Simulation summary

- ZrTi$_{3}$ [P6$_{3}$/mmc], (10$\bar{1}$2) surface: r²SCAN work function 3.58 eV
- perovskite SrCeO$_{3}$, (010) surface: r²SCAN surface energy 0.92 J/m²
- BiInSe$_{3}$ [R3m]: HSE06 theoretical band gap with spin-orbit coupling 0.53 eV [lab value: BiInSe3 (alloy, R-3m): band gap = 0.85 eV (film, optical)]
- CrGe2 [P6222]: r²SCAN largest atomic moment 2.97 μB, magnetisation 0.00 T, size of the spin polarisation at Fermi level 0.00 %, lead of parallel spins over the best other order -179 meV per magnetic atom
- KHg(NO$_{3}$)Cl$_{2}$ [P6$_{3}$/mmc]: r2SCAN+rVV10 volume 19.0 Å³ per atom
- Rb2C2O4 [Pbam]: r²SCAN energy of formation -1.66 eV per atom
- Cs$_{2}$In$_{2}$Sb$_{3}$ [P2$_{1}$/c]: r2SCAN+rVV10 energy of formation -0.53 eV per atom
- La$_{2}$Ni$_{2}$Zn [Immm], H interstitial (H$_\text{i}$): r²SCAN binding energy of one added H atom 0.72 eV, volume that one added H atom takes up 4.2 Å³, change of the cell's net moment with one H atom added 0.00 μB
- NH4PbI3 [Pnma]: r2SCAN+rVV10 volume 23.3 Å³ per atom [lab value: volume = 23.46 Å³/atom (293 K, diffraction)]
- Cu₄TmGe₂(211) surface [P4₂/mnm]: r²SCAN (remark: on (211), with the saddle 0.52 eV below the gas) barrier to splitting gaseous H2O in r2SCAN 0.00 eV
- FeCo$_{6}$ [R$\bar{3}$], (0001) surface, slab: large: RPBE adsorption energy of C by RPBE 2.12 eV, adsorption energy of O by RPBE -0.11 eV, adsorption energy of C less that of O by RPBE 2.23 eV
- Nb2O3 [C2/c], neutral O vacancy: r²SCAN change of the net moment by a vacancy 0.00 μB
- CaFe$_{31}$ [Fm$\bar{3}$m]: r²SCAN shear modulus 52 GPa, Young's modulus 142 GPa
- Tl$_{2}$Te$_{3}$ [Cc]: r2SCAN+rVV10 volume 35.0 Å³ per atom [lab value: volume = 32.91 Å³/atom (diffraction)]
- NdSBr [P21/c]: G0W0 with the Bethe-Salpeter equation (from r2SCAN) (remark: 4f levels left out) theoretical optical gap by G0W0 and the Bethe-Salpeter equation 3.78 eV, energy of the lowest direct exciton by G0W0 and the Bethe-Salpeter equation 3.83 eV, theoretical binding energy of the exciton that the optical gap counts 0.46 eV
- Sc$_{2}$GeO$_{5}$ [C2/c]: DD-r2SCANH with spin-orbit coupling theoretical band gap 7.56 eV